Simulation summary

- ZB InAs: GFN1-xTB (tight binding) (remark: without LO-TO splitting) ω$_{max}$(Γ) 228 cm⁻¹; vs measured: highest zone-centre phonon = 215 cm⁻¹ (polycrystal, far-infrared reflectivity)
- orthorhombic ordered AgCl$_{0.6}$I$_{0.4}$ (#71): GFN1-xTB (tight binding) (remark: without LO-TO splitting) ω$_{max}$(Γ) 183 cm⁻¹
- orthorhombic B$_{3}$PAs$_{2}$ (#44), (100) in-plane biaxial strain of +2.4%, no out-of-plane cell relaxation: rev-vdW-DF2 (remark: without LO-TO splitting) ω$_{max}$(Γ) 708 cm⁻¹
- CuPt-ordered In$_{0.5}$Ga$_{0.5}$Sb (#160), external pressure of 1 GPa: PET-OMAD-S+D3(BJ) (machine-learned potential) (remark: without LO-TO splitting) ω$_{max}$(Γ) 217 cm⁻¹
- trigonal ordered Hf$_{0.5}$Zr$_{0.5}$S$_{2}$ (#164), -2.4% uniaxial strain parallel to [1$\bar{1}$00]: PBE+D3(BJ) (remark: without LO-TO splitting) ω$_{max}$(Γ) 353 cm⁻¹
- AgGa4 (P-6m2): SevenNet-l3i5 (machine-learned potential) (remark: without LO-TO splitting) ω$_{max}$(Γ) 140 cm⁻¹
- SnCSi2O8 (Pmmm): MACE-MPA-0 (machine-learned potential) (remark: without LO-TO splitting) ω$_{max}$(Γ) 912 cm⁻¹
- HfTiZr2S8 (I-42m): PBE (remark: without LO-TO splitting) ω$_{max}$(Γ) 387 cm⁻¹
- trigonal Au$_{3}$CsSe$_{2}$ (#164), ε$_{biax}$ = -1.5% in the (10$\bar{1}$0) plane: r2SCAN (remark: without LO-TO splitting) ω$_{max}$(Γ) 239 cm⁻¹
- orthorhombic Sn$_{8}$AuPt (#21): PBE (remark: without LO-TO splitting) ω$_{max}$(Γ) 138 cm⁻¹
- GeBiSbTe4 (I-4m2): MACE-MPA-0 (machine-learned potential) (remark: without LO-TO splitting) ω$_{max}$(Γ) 122 cm⁻¹
- Mg4Se3S (Pm-3m), +1.2% shear strain between [001] and [110]: PBE (remark: without LO-TO splitting) ω$_{max}$(Γ) 229 cm⁻¹